Calculated properties

* Y2TiCu6 (space group P6/mmm, No. 191): PBEsol volume per atom 16 Å^3/atom
* Cu6SnO8 (space group Fm-3m): MGGAC electronic DOS in a window of about ±0.4 eV centered on the Fermi energy 0.437 states/eV per atom
* CsH3Cu2S2O10 (space group C2/m, No. 12): PBEsol ΔH_f -1.3 eV atom⁻¹
* Li2HgSiSe4 (space group I-42m, No. 121): PBEsol second-order elastic constant C13 28.54 GPa, second-order elastic constant C33 43.89 GPa, second-order elastic constant C44 13.86 GPa, ν_H 0.333, polycrystalline longitudinal sound velocity 3.380 km/s, transverse elastic wave velocity in the polycrystal 1.692 km/s
* SmIr3B (space group Pm-3m, No. 221): PBEsol second-order elastic constant C44 73.97 GPa, maximum site-projected spin moment 5.133 μB, ν_H 0.314, polycrystalline longitudinal sound velocity 4.665 km/s, transverse elastic wave velocity in the polycrystal 2.429 km/s, Θ_D (elastic) 328.8 K
* SnSi8C (space group R3m, No. 160): vdW-DF3-opt2 theoretical bandgap 0.0 eV
* β-quartz silicon dioxide: HSE06 (remark: doubtful: it includes the strain energy of another functional's geometry) energy relative to the I41/amd phase -12.23 meV per atom
* cobalt arsenic sulfide (CoAsS) (space group P2/m, No. 10): r2SCAN volume per atom 15 Å^3/atom [experimental value: CoAsS (Pca21): volume 14.51 Å³/atom (diffraction)]